DFT results

Task: estimate the DFT (LDA) result for a sheet of Pt₂Sn₂S₇Se (space group #8) (1 layer thick) (remark: doubtful).
Answer: ionization energy 6.49 eV

Task: estimate the DFT-PBEsol result for the (110) surface of NbFeZn2 (space group P4/mmm) (7.7 Å film).
Answer: vacuum work function 4.27 eV

Task: estimate the vdW-DF result for the (001) face of rock-salt ZrN (space group #225) (slab thickness = 6.9 Å) (remark: doubtful: it includes the strain energy of another functional's geometry).
Answer: γ_surf 1.45 J/m²

Measurements on TiS2 (P-3m1) find a band gap of 1.0 eV (film, 1 layer, ARPES).
Q: What does DFT (LDA) give for a sheet of TiS₂ (space group #194) (N = 4 layers)?
A: The theoretical VBM–CBM gap is 0.00 eV.

Q: What does DFT-PBEsol give for Ga substituting for Si in Mg2SnSiN4 (space group I-4) (under +3% of biaxial strain in the (001) plane, 1 in 4)?
A: The cell length a is 4.852 Å, the cell parameter along the c axis is 8.525 Å, the average distance from the impurity site to the 4 nearest atoms is 1.941 Å and the change in average atomic volume is 1.491 %.

Task: estimate the SevenNet-l3i5 (machine-learned potential) result for the V_Y× defect in B2 AuY (space group #221) (in the gold-rich limit, using a cell of 32 atoms).
Answer: defect formation enthalpy ΔHf 0.03 eV

Q: What does PBE+D3(BJ) give for a sheet of InSe (space group R3m) (3 layers)?
A: The ionization energy is 5.47 eV.

When AlSb (F-43m) is measured, the volume is 28.86 Å³/atom (diffraction).
Task: estimate the PBE+D3(BJ) result for AlSb (space group R-3m).
Answer: atomic volume 22.5 Å³ per atom

Q: What does DFT-PBEsol give for Cu₂K₂Cl₃Br₃ (space group #8)?
A: The atomic volume is 24.8 Å³ per atom.

Q: What does DFT-PBEsol give for the Niᵢ× defect in ordered NiP₀.₅As₀.₅ (space group #156) (36-atom supercell)?
A: The largest displacement of a host atom is 0.351 Å.

Task: estimate the DFT-PBE result for the (110) surface of chalcopyrite AgGaS2 (space group I-42d) (4.1 Å film).
Answer: ionization energy 6.33 eV

Task: estimate the PBEsol+D3(BJ) result for the Ag_Ca defect in ordered Sr₀.₅Ca₀.₅F₂ (space group #166) (-1.5% biaxial strain in the (0001) plane (cubic {111}), 1 in 4 substituted).
Answer: M_tot per cell 1 μ_B and maximum local spin moment 0.553 μ_B

Task: estimate the DFT-PBEsol result for the Sb_Sn defect in ordered Au₃Sn₀.₅Ge₀.₅ (space group #25) (1/4 substitution).
Answer: N(E) within ~0.4 eV of EF 0.297 states/eV per atom

Task: estimate the HSE03 result for the (001) face of MoW₂Si₆ (space group #21) (slab thickness = 6.6 Å).
Answer: theoretical VBM–CBM gap 0.00 eV

Task: estimate the MACE-MPA-0 (machine-learned potential) result for InAlSc₈N₁₀ (space group #83).
Answer: Voigt–Reuss–Hill shear modulus 145.7 GPa, Young's modulus E in the Hill approximation 351.7 GPa, highest phonon frequency at q = 0 for the cell used in the calculation 603.2 cm-1, mixing enthalpy with respect to I4/m Sc₄InN₅ and I4/m Sc₄AlN₅ 7.488 meV atom⁻¹, Poisson's ratio (Voigt–Reuss–Hill average) 0.207 and longitudinal wave velocity of the polycrystalline aggregate 9.148 km s⁻¹

Q: What does DFT-PBEsol give for the (11-20) surface of NaMoO2 (space group R-3m) (7.1 Å film)?
A: The vacuum work function is 2.48 eV.

As measured, YKS2 (R-3m) has a band gap of 4.01 eV (doped, band edge in photoluminescence excitation).
Task: estimate the DFT-r2SCAN result for the (112̄0) face of YKS₂ (space group #166) (slab thickness = 6.1 Å).
Answer: theoretical VBM–CBM gap 2.19 eV

Task: estimate the PBE+D3(BJ) result for the Hf_Zr defect (site 2 of 2) in SnZrSSe₃ (space group #8) (1/6 substitution).
Answer: cell length a 13.74 Å, lattice constant b 3.755 Å, cell parameter along the c axis 13.05 Å, average distance from the impurity site to the 6 nearest atoms 2.630 Å and change in average atomic volume -0.037 %

Q: What does DFT-HSE06 give for the (100) face of ordered InTe₀.₅S₀.₅ (space group #31) (slab thickness = 6.3 Å) (remark: doubtful: the step to a band edge, which was taken from another method's bands, may not hold here)?
A: The theoretical VBM–CBM gap is 0.74 eV.

Task: estimate the DFT-PBE result for the Sn_Al defect in AlCuRu (space group #216) (1/8 substitution).
Answer: substitutional energy 0.60 eV

Task: estimate the DFT-PBE result for the (101̄1) face of corundum-type In₂O₃ (slab thickness = 4.6 Å).
Answer: ⟨dNN⟩ 2.091 Å, distance between the top and bottom atomic planes of the slab 2.845 Å and shortest interatomic distance d_min 2.040 Å

Task: estimate the DFT-r2SCAN result for the (001) face of FeSi-type AlPt (slab thickness = 4.9 Å).
Answer: γ_surf 1.52 J/m²

Measurements on bulk Fe (Im-3m) find a band gap of 0 eV (a metal, no gap).
Q: What does DFT-PBEsol give for the (111) face of bcc Fe (slab thickness = 10.6 Å)?
A: The theoretical VBM–CBM gap is 0.00 eV.

Q: What does WC give for the (112̄0) face of Zn₃CdMgS₅ (space group #160) (slab thickness = 5.8 Å) (remark: doubtful: it includes the strain energy of another functional's geometry)?
A: The γ_surf is 0.57 J/m².

Q: What does DFT-PBEsol give for the (100) surface of Pb3SSeTe (space group I4mm) (4.4 Å film)?
A: The γ_surf is 0.22 J/m².

In experiments on Li7SbO6 (R3), a = 5.393, c = 15.084 Å (diffraction).
Task: estimate the DFT-PBEsol result for Li7SbO6 (space group R3).
Answer: cell length a 5.561 Å and cell parameter along the c axis 14.52 Å

In the lab, the (110) surface of ZnSe (F-43m) shows a surface energy of 0.6 J/m² ((110) face, fracture energy, fracture experiments).
Task: estimate the DFT (LDA) result for the (110) face of ZnSe (slab thickness = 11.8 Å).
Answer: γ_surf 0.53 J/m²

Q: What does RPBE give for a (311) film of Al (thickness t ≈ 11 Å)?
A: The vacuum work function is 4.00 eV.

Task: estimate the PBE+D3(BJ) result for the V_Mg× defect (site 1 of 2) in ordered Mg₀.₇₅Zn₀.₂₅O (space group #166) (32-atom supercell).
Answer: M_tot per cell 2 μ_B and maximum local spin moment 0.300 μ_B

Task: estimate the DFT-PBEsol result for NbZr₂C₃ (space group #71) (remark: doubtful: it includes the strain energy of another functional's geometry).
Answer: formation energy per atom -0.84 eV/atom

Q: What does LDA (VWN) give for the Zn_Al defect in CsCl-type AlCo (6.25% Zn-doped)?
A: The N(E) within ~0.4 eV of EF is 0.449 states/eV per atom.

Q: What does DFT (LDA) give for a neutral H vacancy in RbMgH3 (space group Pm-3m) (40-atom cell, from the pure elements) (remark: doubtful: it includes the strain energy of another functional's geometry)?
A: The defect formation enthalpy ΔHf is 1.53 eV.